Simulation summary

Within r2SCAN+rVV10, Sb2B3N3TeI (space group R32, no. 155) is found to have a volume of 21.3 Å³ per atom. dolomite CaMg(CO3)2 (space group R-3, no. 148) was studied in r²SCAN, where its bulk modulus equals 99 GPa. In the lab, it shows a bulk modulus of 94.3 GPa (dolomite, 298 K). Within r2SCAN+rVV10, the (001) surface of Tl4In2Se5 (space group Pna21) is found to have a surface energy of 0.29 J/m². Ca2AlVO6 (space group Cc, no. 9) was studied in r²SCAN, where its calculated band gap equals 1.70 eV. LaIrS3 (space group Pnma, no. 62) was studied in r²SCAN, where its bulk modulus equals 103 GPa. Sr4Nb5O15 (space group C2/m, no. 12) was studied in r²SCAN, where its density equals 5.45 g/cm³, its energy above competing phases equals 1 meV/atom, its cohesive energy equals 6.54 eV/atom and its states at Fermi level equals 0.21 per eV per atom. Within r²SCAN, NaLaMgWO6 (space group F-43m, no. 216) is found to have a calculated band gap of 3.07 eV. CaRuO4 (space group I41/amd, no. 141) was studied in r²SCAN, where its bulk modulus equals 77 GPa. Within PBEsol+DMFT at 600 K with a fixed double counting, TiMoMn4 (space group F-43m) (double counting: fixed, bands: pbesol, kelvin: 600) is found to have a magnetic ions' share of the states at the poorer edge of the gap by DMFT, taken as 0 if there is no gap or a wide band sets it of 0.00 %. Within GGA-PBEsol, FeV2N3 (space group P-6m2, no. 187) is found to have a volume of 8.3 Å³ per atom. Within r2SCAN+rVV10, AlC3N5 (space group P21/c, no. 14) is found to have a density of 2.61 g/cm³, an energy above competing phases of 80 meV/atom and a cohesive energy of 5.96 eV/atom. Within r2SCAN+U, Mn2IrO6 (space group C2/m, no. 12) is found to have a largest atomic moment of 2.77 μB, a magnetisation of 0.63 T, a size of the spin polarisation at Fermi level of 77 % and a lead of parallel spins over the best other order of 5 meV per magnetic atom. AgIr2O5 (space group Pmma, no. 51) was studied in r²SCAN (remark: the magnetic order is undecided), where its net moment equals 0.03 μB per atom. MnTi2N2 (space group P4/nmm, no. 129) (element: Ti) was studied in r2SCAN, with a core hole, where its mean Ti 2p3/2 binding energy with a core hole equals 454.52 eV and its range of the Ti 2p3/2 binding energies over the sites equals 0.62 eV. Within r²SCAN, V2Be17 (space group R-3m, no. 166) is found to have a calculated band gap of 0.00 eV. NbVO4F2 (space group P63/mmc) was studied in r2SCAN+rVV10, where its net moment equals 0.00 μB per atom. Ag3Ge2 (space group P-6m2, no. 187) was studied in r²SCAN, where its energy of formation equals 0.21 eV per atom. Mn2BeAl (space group F-43m, no. 216) was studied in r²SCAN, where its net moment equals 0.04 μB per atom. Within r2SCAN+rVV10, Ga5BiP4 (space group I-4, no. 82) is found to have an energy of formation of -0.36 eV per atom. Within r²SCAN, Ba2Hf7O16 (space group R-3) is found to have a shear modulus of 90 GPa and a Young's modulus of 235 GPa. Within r²SCAN, Ga2HfTaN5 (space group P63mc, no. 186) is found to have an energy of formation of -1.00 eV per atom. Within PBE0, SrHf(BO3)2 (space group R3, no. 146) is found to have a volume of 12.2 Å³ per atom. Within r²SCAN, YAl3O6 (space group Pc, no. 7) is found to have an energy of formation of -3.31 eV per atom. Tl2UO6 (space group Pbcn, no. 60) was studied in r2SCAN+rVV10, where its shear modulus equals 27.3 GPa and its Young's modulus equals 76.2 GPa. Within r²SCAN, CoNi3 (space group Pmma, no. 51) is found to have a largest atomic moment of 2.01 μB, a magnetisation of 1.11 T, a size of the spin polarisation at Fermi level of 75 % and a lead of parallel spins over the best other order of 76 meV per magnetic atom. When CoNi3 (alloy, Fm-3m) is measured, the ordered moment is 1.9 μB (for Co, neutron diffuse scattering). When CoNi3 (Fm-3m) is measured, the saturation moment per atom is 0.9 μB (extrapolated to 0 K and infinite field, magnetic induction). Within r²SCAN, NaFe4Sb12 skutterudite is found to have a density of 7.23 g/cm³, an energy above competing phases of 37 meV/atom, a cohesive energy of 2.97 eV/atom and a states at Fermi level of 0.35 per eV per atom. Within r2SCAN+rVV10, AgMn2AlTe4(1 0 1) surface (space group I-42m, no. 121) is found to have a surface energy of 0.54 J/m². Within r2SCAN+rVV10, LaBi3O6 (space group P6/m, no. 175) is found to have a density of 7.86 g/cm³, an energy above competing phases of 55 meV/atom and a cohesive energy of 4.82 eV/atom. MgAl3GeN5 (space group P21) was studied in r²SCAN, where its density equals 3.78 g/cm³, its energy above competing phases equals 19 meV/atom and its cohesive energy equals 5.28 eV/atom. L10 MnGa(2 0 1) surface was studied in r²SCAN, where its surface energy equals 1.37 J/m². CaCu3TiTc3O12 (space group R-3, no. 148) was studied in r2SCAN+U, where its calculated band gap equals 0.09 eV. Within r²SCAN, Co4Zn5 (space group I4/mmm) is found to have a net moment of 0.00 μB per atom.